When GaAl2Sb3 (Imm2, #44) is calculated with LAK, the calculated minimum vertical band gap is 1.586 eV.
We ran GLLB-SC on CdZnSSe (P3m1, #156) and found that its calculated minimum vertical band gap is 1.434 eV. Measurements on Cd0.5Zn0.5S0.5Se0.5 (wurtzite, P63mc) find a band gap of 2.43 eV (film, 300 K, optical transmission).
We ran PBE0@PBE on a sheet of LiSbO2 (P4mm) (1 layer) and found that its calculated minimum vertical band gap is 4.680 eV.
We ran HSE on the (110) surface of CdHgTe2 (Pmc21) (8.0 Å film) and found that its calculated minimum vertical band gap is 1.685 eV.
When an atomically thin sheet of In3Ga3Se2Te4 (Cm, #8) (N = 2 layers) is calculated with HSE06@PBE, the calculated minimum vertical band gap is 1.625 eV.
We ran vdW-DF-C09 on Na2H6SnO6 (R-3, #148) and found that its calculated minimum vertical band gap is 3.270 eV.
When Sr3P4(010) (Fdd2, #43) (8.6 Å thick film) is calculated with HSE06@PBE, the calculated minimum vertical band gap is 1.727 eV.
When HZO (HfZrO4) (C2/m, #12) is calculated with HSE06@PBE, the calculated minimum vertical band gap is 6.240 eV.
When a (001)-oriented surface of galena (lead sulfide) (11.8 Å thick film) is calculated with HSE06@PBE, the calculated minimum vertical band gap is 1.921 eV. Experimentally, bulk PbS (rocksalt, Fm-3m) has a smallest direct gap of 0.41 eV (300 K, direct).
When Al2PAs(11-20) (R3m, #160) (13.8 Å thick film) is calculated with HSE06@PBE, the calculated minimum vertical band gap is 1.970 eV.
We ran GGA-PBEsol on rock-salt potassium fluoride(001) (10.8 Å thick film) (remark: doubtful) and found that its calculated minimum vertical band gap is 5.967 eV. As measured, bulk KF (NaCl structure, Fm-3m) has a band gap of 10.72 eV.
When Pb2SSe(100) (P4/nmm, #129) (8.6 Å thick film) is calculated with HSE, the calculated minimum vertical band gap is 1.679 eV. Experiment gives bulk PbS0.5Se0.5 (alloy, Fm-3m) a band gap of 0.33 eV (300 K).
We ran PBE+D3(BJ) on an atomically thin sheet of 2H-WSSe (P63mc, #186) (N = 2 layers) and found that its calculated minimum vertical band gap is 1.197 eV. In experiments on WSSe (alloy, P63/mmc), the optical gap is 1.77 eV (1 layer, micro-photoluminescence peak).
When W2MoSi6 (C222) is calculated with r²SCAN (remark: doubtful: the gap is so narrow that the bands may be crossed or inverted), the calculated minimum vertical band gap is 0.637 eV.
When the (10-10) surface of wurtzite LiBr (P63mc) (10.7 Å film) is calculated with GGA-PBE, the calculated minimum vertical band gap is 4.928 eV. In the lab, bulk LiBr (NaCl structure, Fm-3m) shows a band gap of 7.95 eV.
We ran DFT-LDA on rhombohedral antimony triiodide (R-3, #148) and found that its calculated minimum vertical band gap is 1.986 eV. Experimentally, it has a band gap of 2.2 eV.
We ran GGA-PBEsol on CdSb-type zinc monoantimonide(010) (11.5 Å thick film) and found that its calculated minimum vertical band gap is 0.670 eV.
We ran DFT-LDA on an atomically thin sheet of 1T-tin disulfide (1-layer-thick film) and found that its calculated minimum vertical band gap is 1.706 eV. When bulk SnS2 (CdI2 type (C6), P-3m1) is measured, the smallest direct gap is 2.88 eV (direct transition, optical absorption).
When a (110) film of KCl (about 11 Å thick, with Ag for the outermost K) is calculated with PBE0@PBE, the calculated minimum vertical band gap is 4.551 eV.
We ran r²SCAN on Mg2ZnO3(001) (I4/mmm, #139) (6.3 Å thick film) and found that its calculated minimum vertical band gap is 3.739 eV.
We ran HSE06@PBE on the (010) surface of SiGeO4 (Cmmm) (15.5 Å film) and found that its calculated minimum vertical band gap is 3.890 eV.
We ran HSE on an atomically thin sheet of boron nitride (BN) (P-6m2, #187) (N = 2 layers) and found that its calculated minimum vertical band gap is 5.954 eV. Experimentally, BN (hexagonal (layered), P63/mmc) has a smallest direct gap of 6.42 eV (film, 300 K, photocurrent excitation spectroscopy).
We ran HSE on alpha-cristobalite silica and found that its calculated minimum vertical band gap is 7.312 eV. As measured, SiO2 (P42/mnm) has an optical gap of 8.75 eV (single crystal, 290 K, optical absorption threshold).
We ran GGA-PBEsol on monoclinic AlNbO4 (C2/m) and found that its calculated minimum vertical band gap is 3.843 eV.
We ran GGA-PBE on AlBN2(11-20) (R3m, #160) (7.2 Å thick film) and found that its calculated minimum vertical band gap is 1.925 eV.
We ran PBE+D4 on the (100) surface of Cd5S3Te2 (I-4m2) (8.8 Å film) and found that its calculated minimum vertical band gap is 1.149 eV.
When zinc-blende CdTe (F-43m) is calculated with GGA-PBE, the calculated minimum vertical band gap is 0.586 eV. As measured, CdTe (F-43m) has a band gap of 1.45 eV (298 K).
We ran PBE+D3 on an atomically thin sheet of Ga2TeSe (P-3m1, #164) (N = 3 layers) and found that its calculated minimum vertical band gap is 0.970 eV. As measured, GaTe0.5Se0.5 (alloy, monoclinic, C2/m) has a band gap of 1.8 eV (nanostructure, photoluminescence).
When an atomically thin sheet of Sb2O2BrI (P4mm, #99) (1-layer-thick film) is calculated with HSE, the calculated minimum vertical band gap is 2.682 eV.
When tungsten difluoride dioxide (WO2F2) (Pmc21, #26) is calculated with rev-vdW-DF2, the calculated minimum vertical band gap is 3.019 eV.
We ran HSE on cuprite-type silver oxide(111) (10.9 Å thick film) and found that its calculated minimum vertical band gap is 1.451 eV. In experiments on bulk Ag2O (Pn-3m), the band gap is 1.4 eV (direct, approximate).
We ran r²SCAN on InAl2Sb3(100) (I-4m2, #119) (8.9 Å thick film) and found that its calculated minimum vertical band gap is 1.282 eV.